Calculated properties

With GW (G0W0 from PBE), we obtain for AlN in F-43m (+0.75% uniaxial strain along [111]) a computed smallest direct gap of 5.508 eV. As measured, AlN (F-43m) has a smallest direct gap of 5.93 eV (film, spectroscopic ellipsometry). With MACE-MPA-0 (machine-learned potential), we obtain for Au4SnSiSb4 in Amm2 (remark: doubtful: it relaxed to a cell whose proportions differ from the given one's by over 8%) a lowest q = 0 optical phonon frequency ν_opt (minus sign if imaginary) of 16.31 cm^-1. Calculations on Al2Rh in #123 (shear strain of +2.25% between the [100] and [001] directions) with GGA-PBE yield a lowest q = 0 optical phonon frequency ν_opt (minus sign if imaginary) of 175.7 cm^-1. Calculations on Eu2Nd3Ge3C in P63/mcm with PBE+U yield an average volume per atom of 26.1 Å3/atom. With GGA-PBEsol, we obtain for HfZrCN in #160 (-1.5% biaxial strain parallel to (0001)) a D(E) averaged from about 0.2 eV below to about 0.2 eV above EF of 0.242 states/eV per atom, an avg. Fermi velocity vF of 8.484 10⁵ m/s, a total energy per atom referenced to zero strain of 9.550 meV per atom and a mean in-plane normal stress in the tension-positive convention of -8.565 GPa. Calculations on hcp Ag in P63/mmc with GFN1-xTB (tight binding) (remark: without LO-TO splitting) yield an ω_max(Γ) of 160 cm^-1. Calculations on CdCu4S5 in #160 with PW91 yield an average volume per atom of 19.3 Å3/atom. Calculations on cotunnite-type strontium hydride with TPSS yield a computed smallest direct gap of 4.194 eV.